Calculated properties

crystal & space group & system & theory & remark & result & experiment \\
\hline
tetragonal ordered LaPd$_2$As$_{1.5}$P$_{0.5}$ & P$\bar{4}$m2, #115 & Pd-site Au (site 1 of 3), 1 of 16 replaced & HSE06 hybrid DFT & - & substitutional energy 1.01 eV & - \\
trigonal AlIn$_5$Sb$_6$ & P31m, #157 & - & DFT (PBEsol) & - & ΔE$_f$ -0.07 eV/atom & - \\
tetragonal InSn$_3$Se$_4$ & P4/mmm, #123 & - & PET-OMat-S (machine-learned potential) & - & volume 27.4 Å³ per atom & - \\
GeSbTe3 & P21/m & sheet, 1 layer & SOGGA & doubtful: it includes the strain energy of another functional's geometry & ΔE$_f$ -0.03 eV/atom & - \\
Y6BS5 & C2/m & neutral S interstitial, 36-atom cell, from the pure elements & r2SCAN meta-GGA & - & ΔE$_f$ 0.96 eV & - \\
D019 MoCo3 & P63/mmc & - & r2SCAN meta-GGA & - & N(E) within ~0.4 eV of E$_F$ 0.711 states/eV per atom; spin polarization near E$_F$ 1.07 %; largest local magnetic moment (spin contribution) 0.825 Bohr magnetons & - \\
orthorhombic Rh$_3$Co$_7$ & Amm2, #38 & (110) facet, film 7.8 angstroms in thickness & HISS & doubtful & E$_{vac}$ − E$_F$ 4.25 eV & - \\
Nb3W2Mo4 & P-3m1 & V substituting for Mo (next to 4 Nb and 4 W), 1 in 16 & DFT (PBEsol) & - & N(E) within ~0.4 eV of E$_F$ 0.548 states/eV per atom & - \\
tetragonal TiRhPtAu & I$\bar{4}$m2, #119 & (100) facet, film 11.9 angstroms in thickness & r2SCAN+SOC & - & E$_{vac}$ − E$_F$ 4.59 eV & - \\
rhombohedral Mg$_6$S$_5$Se & R3, #146 & - & MACE-MPA-0 (machine-learned potential) & - & ΔE$_f$ -1.40 eV/atom & - \\
tetragonal NbRu$_2$Fe & P4/mmm, #123 & - & r2SCAN meta-GGA & - & lattice parameter along the a axis 3.116 angstrom; unit cell dimension c 6.011 angstrom & - \\
orthorhombic AgMnSnSe$_4$ & Imma, #74 & neutral Mn monovacancy, periodic cell with 28 atoms & HISS & - & net spin magnetic moment per cell 8.925 Bohr magnetons; largest local magnetic moment (spin contribution) 4.069 Bohr magnetons & - \\
monoclinic ordered Sn$_{0.4}$Ge$_{0.6}$Te & Cm, #8 & (010) facet, film 8.5 angstroms in thickness & PET-MAD-S 1.6 (machine-learned potential) & - & E$_{surf}$ 0.24 J m⁻² & - \\
AlGa5Si6P6 & Cm & - & r2SCAN+D4 & - & harmonic average of the effective mass of holes over crystal directions 0.286 m_e; mixing energy relative to AlSiP and GaSiP in the R3m structure -2.551 meV atom⁻¹ & - \\
monoclinic Ba$_3$LaO$_4$ & C2/m, #12 & neutral N at an interstitial site, periodic cell with 32 atoms & HSE06 hybrid DFT & - & N(E) within ~0.4 eV of E$_F$ 0.114 states/eV per atom & - \\
δ′-dititanium nitride & - & - & r2SCAN meta-GGA & - & lattice parameter along the a axis 4.129 angstrom; unit cell dimension c 8.853 angstrom; theoretical density 4.830 g/cm³; nearest-neighbor distance averaged over all atoms 2.047 angstrom; minimum nearest-neighbour distance 2.047 angstrom & a = 4.149, c = 8.786 Å (powder neutron diffraction); Ti2N (P42/mnm): density 4.913 g/cm³ (X-ray density) \\